In the lab, TaC (Fm-3m) shows a volume of 11.04 Å³/atom (diffraction). At the DFT (PBE) level, B1 tantalum(IV) carbide shows a volume of 11.2 Å^3/atom.

At the DFT (PBEsol) level, Na2TaNbO6 in R3 shows a ΔHf of -2.65 eV atom⁻¹.

At the DFT (r2SCAN) level, orthorhombic CrAsO4 (chromic arsenate) in Cmcm, #63 (remark: not the ground state) shows an average electron effective mass of 0.66 m_0.

At the WC level, Ti3VO8 in C2/m shows a volume of 10.2 Å^3/atom.